Simulation summary

Experiment gives PtGe (Pnma) a volume of 16.14 Å³/atom (diffraction). According to SevenNet-0 (machine-learned potential), the platinum germanide PtGe (F4̄3m) has a volume of 22.2 Å³/atom.
According to PET-OMat-S (machine-learned potential), ordered Ta₀.₂₅Nb₀.₇₅As₀.₅Sb₀.₅ (Cm) has a volume of 19.6 Å³/atom.
At the DFT-PBEsol level, the barium zirconium lead oxide Ba₂ZrPbO₆ (P4/mmm) shows a volume of 15.3 Å³/atom.
At the MACE-MPA-0 (machine-learned potential) level, AlGaInO₆Sc (Cm) (ε_biax = +1.5% in the (001) plane) shows a volume of 12.4 Å³/atom.
At the DFT (LDA) level, ordered InAs₀.₅Sb₀.₅ (P3m1) shows a volume of 30.9 Å³/atom.
At the DFT-PBEsol level, MoRu3 (Imm2) shows a volume of 13.8 Å³/atom.
At the PET-OMat-S (machine-learned potential) level, TiMoCo intermetallic (Ima2) shows a volume of 14.2 Å³/atom.
In the lab, unstrained MoTe2 (P63/mmc) shows a volume of 24.96 Å³/atom (diffraction). According to rVV10, 2H-MoTe2 (P63/mmc) (+2% biaxial strain in the (0001) plane) has a volume of 27.5 Å³/atom.
According to SCAN, the lead sulfide PbS₂ (I4/mcm) (ε_biax = +1% in the (100) plane) has a volume of 23.7 Å³/atom.
According to DFT-PBE, ordered Sn₀.₁₂₅Si₀.₃₇₅Ge₀.₅ (Amm2) (ε_biax = +1.2% in the (010) plane) has a volume of 24.3 Å³/atom.
At the DFT (LDA) level, the calcium manganese sulfide CaMnS₂ (R3m) (remark: not the ground state) shows a volume of 24.4 Å³/atom.
Measurements on CoFe (Pm-3m) find a volume of 11.66 Å³/atom (diffraction). At the MACE-MPA-0 (machine-learned potential) level, CoFe intermetallic (R3̄m) shows a volume of 11.6 Å³/atom.
At the PET-OMAD-S (machine-learned potential) level, NaHg₃ intermetallic (Pm3̄m) shows a volume of 23.2 Å³/atom.
At the SevenNet-l3i5 (machine-learned potential) level, CaF₂HfO₂ (R3m) shows a volume of 12.5 Å³/atom.
According to DFT (LDA), Se₂Te₂Zr₅ (C2/m) (ε_biax = +1% in the (100) plane) has a volume of 22.5 Å³/atom.
At the DFT-PBE level, C₃PbSi₃Sn (Pmm2) shows a volume of 15.3 Å³/atom.
According to DFT-PBEsol, B₂PSb (R3m) (at p = 8 GPa) has a volume of 13.8 Å³/atom.
In experiments on NiFe (P4/mmm), the volume is 11.49 Å³/atom (diffraction). At the EAM (force field) level, NiFe intermetallic (R3̄m) shows a volume of 11.3 Å³/atom.
At the DFT-r2SCAN level, Cu₃PTe₄ (I4̄2m) (ε_biax = +1% in the (100) plane) shows a volume of 25.8 Å³/atom.
According to PBE+D3(BJ), the vanadium tin sulfide VSnS₄ (P2/m) (ε_biax = -1.5% in the (100) plane) has a volume of 19.2 Å³/atom.
According to MACE-MPA-0 (machine-learned potential), ordered In₀.₅Al₀.₅P₀.₅Sb₀.₅ (R3m) (at p = 3 GPa) has a volume of 26.6 Å³/atom.
According to DFT-PBE, AlAs₂Ga₂P (P3m1) has a volume of 22.7 Å³/atom.
At the PBE+D3(BJ) level, MgZnO2 (Pmn21) shows a volume of 12.5 Å³/atom.
Experiment gives MnO3Sn (R-3) a volume of 12.02 Å³/atom (diffraction). At the rigid-ion Morse (force field) level, ilmenite-type MnO₃Sn shows a volume of 12.2 Å³/atom.
According to DFT-PBEsol, ReWMoO9 (P2/m) has a volume of 14.7 Å³/atom.
According to DFT-PBE, ordered NbAs₀.₅P₀.₅ (Cm) (uniaxial strain ε = -1.6% along [100]) has a volume of 16.7 Å³/atom.
At the PET-MAD-S 1.6 (machine-learned potential) level, the gallium aluminum nitride Ga₂AlN₃ (Immm) (uniaxial strain ε = -1% along [100]) shows a volume of 8.9 Å³/atom.
At the rigid-ion Morse (force field) level, the barium titanium tin oxide Ba₂TiSnO₆ (P4/mmm) shows a volume of 13.4 Å³/atom.
In experiments on unstrained GdTiGe (I4/mmm), the volume is 21.17 Å³/atom (diffraction). According to DFT-PBEsol, the gadolinium titanium germanide GdTiGe (I4/mmm) (ε_biax = -2% in the (001) plane) has a volume of 20.1 Å³/atom.
According to DFT-PBEsol, ordered AlAs₀.₅Sb₀.₅ (Ima2) has a volume of 26.0 Å³/atom.
In experiments on unstrained CdS (F-43m), the volume is 24.81 Å³/atom (diffraction). At the MACE-MPA-0 (machine-learned potential) level, rock-salt CdS (Fm-3m) (+4.5% biaxial strain in the (001) plane) shows a volume of 22.0 Å³/atom.
At the PET-OMAD-S+D3(BJ) (machine-learned potential) level, ordered Ge₂.₅Si₀.₅N₄ (R3̄m) (uniaxial strain ε = -1.2% along [11̄00]) shows a volume of 9.4 Å³/atom.